When Hf3Si in Pm-3m (on the lattice of Ti3Si) is calculated with HSE06, the calculated energy gap is 0.00 eV. When calcite (CaCO<sub>3</sub>) (+1.5% equibiaxial strain in (10-10)) is calculated with MN12-SX, the calculated energy gap is 6.96 eV. We ran r2SCAN+D3(BJ)+SOC on BaZnTe2O7 in Ama2 and found that its calculated energy gap is 2.45 eV. When the Ti-Nb-Ir compound Ti<sub>3</sub>Nb<sub>3</sub>Ir<sub>2</sub> in Pmm2 is calculated with OFR2, the calculated energy gap is 0.00 eV. When AlSCl in P3m1 (ε_[1-100] = +1%, uniaxial) is calculated with revPBE0, the calculated energy gap is 5.69 eV. As measured, YTaN2O (alloy, Pnma) has a band gap of 2.1 eV (diffuse reflectance). When YTaN<sub>2</sub>O in Fmm2 is calculated with SCAN, the calculated energy gap is 1.78 eV. In experiments on unstrained MoP (P-6m2), the band gap is 0 eV (a metal, no gap). When MoP (molybdenum phosphide) in Cmcm (with the lattice vectors of CrP) is calculated with r2SCAN, the calculated energy gap is 0.00 eV. When ordered Mg<sub>0.25</sub>Zn<sub>0.25</sub>Cd<sub>0.5</sub>Te in Cm (+3% equibiaxial strain in (010)) is calculated with TASK, the calculated energy gap is 2.08 eV. When Cu<sub>2</sub>CdSiS<sub>2</sub>Te<sub>2</sub> in Fmm2 is calculated with N12, the calculated energy gap is 0.47 eV. Measurements on RbI (rocksalt, Fm-3m) find a band gap of 6.1 eV. We ran r2SCAN on RbI (rubidium iodide) in P6<sub>3</sub>/mmc and found that its calculated energy gap is 4.38 eV. We ran rev-vdW-DF2 on GaSCl in R3m and found that its calculated energy gap is 2.41 eV. When At<sub>2</sub>Cl in C2 (with the lattice vectors of At<sub>2</sub>Br) is calculated with optB86b-vdW, the calculated energy gap is 0.49 eV. When TiGe<sub>3</sub>C<sub>4</sub> in P3m1 is calculated with LC-ωPBE, the calculated energy gap is 5.76 eV. We ran r2SCAN on Ni<sub>4</sub>MgSb (nickel magnesium antimonide) in C2/m and found that its calculated energy gap is 0.00 eV. When unstrained TiRh3 (Pm-3m) is measured, the band gap is 0 eV (a metal, no gap). We ran BEEF-vdW on L12 TiRh<sub>3</sub> (ε_[111] = -1.5%, uniaxial) and found that its calculated energy gap is 0.00 eV. We ran N12-SX on Cu<sub>2</sub>HgIn<sub>2</sub>Se<sub>4</sub>S in Cm and found that its calculated energy gap is 0.43 eV.